Ag<sub>2</sub>BaSnTe<sub>4</sub> (I222) / r2SCAN+rVV10 / cell volume per atom: 33.5 Å3/atom
CuGa (C2/m) / r2SCAN / cell volume per atom: 14.0 Å3/atom
IrSc<sub>3</sub>Zn (Cmcm) / r2SCAN / cell volume per atom: 19.2 Å3/atom
ordered Mg<sub>0.5</sub>Zn<sub>0.5</sub>Ni<sub>2</sub> (F-43m) / r2SCAN / cell volume per atom: 12.2 Å3/atom
Au<sub>7</sub>Mn (Fm-3m) / r2SCAN / cell volume per atom: 17.4 Å3/atom
C4H8N2O (P21/c) / r2SCAN+rVV10 / cell volume per atom: 7.7 Å3/atom [expt.: volume = 8.39 Å³/atom (298 K, diffraction)]
AuBaBi (P6<sub>3</sub>/mmc) / r2SCAN+rVV10 / cell volume per atom: 32.2 Å3/atom [expt.: volume = 31.84 Å³/atom (diffraction)]
C<sub>6</sub>H<sub>16</sub>I<sub>2</sub>N<sub>2</sub>Pt (C2/c) / r2SCAN+rVV10 / cell volume per atom: 10.6 Å3/atom [expt.: volume = 10.77 Å³/atom (100 K, diffraction)]
SrIBr (C2/m) / r2SCAN+rVV10 / cell volume per atom: 41.3 Å3/atom
RbTl2USe4 (P2/m) / r2SCAN+rVV10 / cell volume per atom: 31.8 Å3/atom
Ag<sub>3</sub>Al<sub>4</sub>La<sub>2</sub>Zn (P-4m2) / r2SCAN / cell volume per atom: 21.1 Å3/atom
Br<sub>15</sub>RhZr<sub>6</sub> (Im-3m) / r2SCAN+rVV10 / cell volume per atom: 28.3 Å3/atom
Br<sub>2</sub>FrRb (R-3m) / r2SCAN+rVV10 / cell volume per atom: 44.8 Å3/atom
CoPdZn2 (P4/mmm) / r2SCAN / cell volume per atom: 13.2 Å3/atom
AuIn<sub>6</sub>Sr (P4/mmm) / r2SCAN / cell volume per atom: 26.9 Å3/atom
K<sub>2</sub>MnO<sub>10</sub>Si<sub>4</sub> (P-1) / r2SCAN+U / cell volume per atom: 14.6 Å3/atom
ordered MgHf<sub>0.5</sub>Zr<sub>0.5</sub>N<sub>2</sub> (P2/m) / r2SCAN / cell volume per atom: 11.3 Å3/atom
CdF<sub>6</sub>Se (R-3) / r2SCAN / cell volume per atom: 14.5 Å3/atom
C<sub>13</sub>H<sub>10</sub>Cl<sub>2</sub>N<sub>2</sub>PtS (P-1) / r2SCAN+rVV10 / cell volume per atom: 11.3 Å3/atom
La2AuInTe5 (Cmc21) / r2SCAN+rVV10 / cell volume per atom: 32.0 Å3/atom
Hf4CuSi (P4/mcc) / r2SCAN / cell volume per atom: 18.5 Å3/atom
PdRh<sub>4</sub>Ti<sub>5</sub> (Pmmm) / r2SCAN / cell volume per atom: 14.9 Å3/atom
Sc2MgZr (P4/mmm) / r2SCAN / cell volume per atom: 23.8 Å3/atom
Zr4CuGe (P4/mcc) / r2SCAN / cell volume per atom: 19.7 Å3/atom